First-principles data

PBEsol predicts that MnFeNi2 [I-4m2] (+3.6% biaxial strain in the (001) plane) (remark: not the ground state) has a V/N of 11.4 A^3/atom.
PBEsol gives Zn$_{2}$InGaO$_{5}$ [P6$_{3}$/mmc, hexagonal] (+3% biaxial strain in the (0001) plane) a V/N of 12.2 A^3/atom.
PBE gives wurtzite InP [P63mc] a m$_{h}$* (harmonic average over directions) of 0.126 m₀, a G$_{Hill}$ of 30.82 GPa, a Hill-averaged Young's modulus of 78.83 GPa, a C11 of 104.0 GPa and a C12 of 42.23 GPa. When InP (F-43m) is measured, the shear modulus is 34.3 GPa (isotropic average of measured elastic constants) and the Young's modulus is 95 GPa (polycrystal). When InP (P63mc) is measured, the hole mass is 0.25 m_e (nanostructure, in the basal plane, magneto-photoluminescence up to 29 T).
HSEsol gives Mg$_{6}$S$_{3}$Te$_{2}$Se [P31m, trigonal] a calculated minimum direct energy gap of 2.707 eV.
CHGNet 0.3.0 (machine-learned potential) gives Sc3In2N5 [R-3m] (+1.6% biaxial strain in the (0001) plane, other dimensions held) a strain energy of 6.219 meV per atom and a direction-averaged in-plane stress σ$_{ip}$ (positive for tension) of 5.031 GPa.
PBE gives cuprite (Cu$_{2}$O) (+4.5% uniaxial strain along [110], other dimensions held) a minimum optical phonon frequency ω$_{min}$ at the Γ point (imaginary modes negative) of 74.25 cm-1.
PBE predicts that 4H-SiC (started as P63mc (form 1)) has a formation energy of -0.24 eV atom⁻¹. Measurements on it find a formation enthalpy of -66.6 kJ/mol (4H).
PBE gives anatase TiO2 [I41/amd] (-1% biaxial strain in the (001) plane) a strain energy of 1.818 meV per atom and a direction-averaged in-plane stress σ$_{ip}$ (positive for tension) of -2.515 GPa.
PBEsol predicts that wurtzite ZnS has a minimum optical phonon frequency ω$_{min}$ at the Γ point (imaginary modes negative) of 68.98 cm-1 and an average ε$_{∞}$ of 5.991. As measured, ZnS (cubic, F-43m) has an electronic permittivity of 5.13.
rVV10 gives SnPt2ReS8 [No. 8] a V/N of 20.7 A^3/atom.
r2SCAN gives GaVO$_{4}$ [P-42$_{1}$m, tetragonal] a calculated minimum direct energy gap of 1.150 eV.
PBE+D3(BJ) gives CaSi [P63/mmc] a formation energy of -0.07 eV atom⁻¹. As measured, CaSi (Cmcm) has a formation enthalpy of -99.21 kJ/mol (powder, 298 K, Knudsen effusion mass spectrometry and microbalance).
revPBE predicts that Mg$_{2}$Zn [P-6m2, hexagonal] has a formation energy of 0.00 eV atom⁻¹.
r2SCAN predicts that NaHSeO$_{4}$ [P2$_{1}$/c, monoclinic] has a V/N of 12.8 A^3/atom. When it is measured, the volume is 13.01 Å³/atom (diffraction).
PBEsol predicts that Ga3PAsSb [Imm2] has a G$_{Hill}$ of 40.19 GPa, a Hill-averaged Young's modulus of 100.4 GPa, a ν$_{H}$ of 0.249, a Vickers hardness H$_{V}$ from an empirical formula of 6.068 GPa and a longitudinal acoustic velocity (polycrystalline average) of 4.843 km/s.
PBEsol gives TaWSi$_{4}$ [Cmmm, orthorhombic] (-2.25% uniaxial strain along [001], other dimensions held) (remark: without LO-TO splitting) an ω$_{max}$(Γ) of 419 cm-1.